Simulation summary

compound, symmetry, system, theory, remark, volume [Å³ per atom], experiment
HfTaNbC3, P4mm, -, HSE, -, 11, -
triclinic InSr₂NaI₄Br₂, P1, -, r2SCAN+D3(BJ)-ATM, -, 42, -
rhombohedral Au₂InSb, R3̄m, -, HSE, -, 23, -
orthorhombic MgCN₂, Pnma, -, rMS-RPBEl, -, 11, -
orthorhombic Cu₂PtNiSr₄P₄, Imm2, -, MACE-MPA-0 (machine-learned potential), -, 21, -
tetragonal MnCu₂SiSe₄, I4̄2m, -, LC-ωPBE, -, 21, -
Pd7In, Fm-3m, -, mBEEF, -, 15, -
rhombohedral Al₂InScN₄, R3m, biaxially strained by +1% in the (0001) plane, GAM, -, 11, -
hexagonal Au₃Si, P6₃/mmc, -, r2SCAN+SOC, -, 17, -
TeS2, C2, at 1 GPa, r2SCAN+rVV10, -, 25, -
trigonal HfNa₂F₆, P3̄1m, -, SCAN, -, 14, -
monoclinic AuGeAs₂, C2/m, biaxially strained by -0.75% in the (010) plane, r²SCAN, -, 20, -
tetragonal AlMnW, I4mm, -, r²SCAN, -, 13, -
tetragonal ZnPt₂Cu, I4̄m2, -, MS2, -, 14, -
monoclinic Al₂AgO₃Br, Cm, -, r²SCAN, -, 15, -
orthorhombic Cu₂Pd₃Ge, Cmmm, -, SOGGA, -, 13, -
CaSnO3, R-3, -2% uniaxial strain along [11-20], MACE-MPA-0 (machine-learned potential), -, 14, unstrained CaSnO3 (R-3): volume 13.29 Å³/atom (diffraction)
rhombohedral PbBaO₃, R3̄, -, DFT-LDA, -, 17, PbBaO3 (C2/m): volume 15.47 Å³/atom (diffraction)
monoclinic Al₃Ag, P2₁/m, -, PET-MAD-S 1.6 (machine-learned potential), -, 16, -
cubic AlIrHfBa, F4̄3m, -, GGA-PBEsol, -, 20, -
triclinic GaAgCl₃Br, P1, -1% strain applied along the [100] axis, r²SCAN, -, 30, -
zinc-blende AlAs, -, -, MACE-MPA-0 (machine-learned potential), -, 23, volume 22.67 Å³/atom (diffraction)
trigonal Ag₂RbFrTe₂, P3̄m1, pressurized to 1.5 GPa, TPSS, -, 35, -
rhombohedral Si₂S₃, R3̄m, -, DFT-LDA, -, 16, -
orthorhombic AlAgNi₂, Fmmm, -, SevenNet-0 (machine-learned potential), -, 13, -
tetragonal ZnCdS₂, P4̄m2, +0.8% strain applied along the [001] axis, GGA-PBEsol, -, 22, -
orthorhombic Cu₄NbTi, Immm, -, GGA-PBEsol, doubtful: it relaxed to a cell whose proportions differ from the given one's by over 8%, 13, -
hexagonal InZn, P6₃/mmc, -, rSCAN, -, 21, -
monoclinic VCa₂AsO₇, Cm, -, mBEEF, doubtful: the cell isn't fully relaxed, 15, -
hexagonal Rh₆MgSi₄, P6̄m2, -, r2SCAN+SOC, -, 14, -
orthorhombic Al₃GaSb₃As, Pmm2, -, HSE, -, 28, -
hexagonal InPd, P6₃/mmc, -, PET-OMAD-S (machine-learned potential), -, 20, -